First-principles data

At the SevenNet-l3i5 (machine-learned potential) level, LiNaTa2O6 (#146) (remark: without LO-TO splitting) shows a top optical phonon of 904 cm-1.
At the r²SCAN level, chalcopyrite-type ZnGeP2 shows a volume of 19.9 Å³/atom. As measured, ZnGeP2 (I-42d) has a volume of 20.05 Å³/atom (diffraction).
At the PBE0@PBE level, ordered W0.5Mo0.5S2 (#164) ((0001) biaxial strain, ε = -1%) shows a computed band gap of 1.96 eV. Experiment gives unstrained W0.5Mo0.5S2 (alloy, P63/mmc) a band gap of 1.4 eV (photoluminescence at ambient conditions).
At the r²SCAN level, Hf4Ni7Ge6 (#229) shows an energy of formation of -0.59 eV/atom.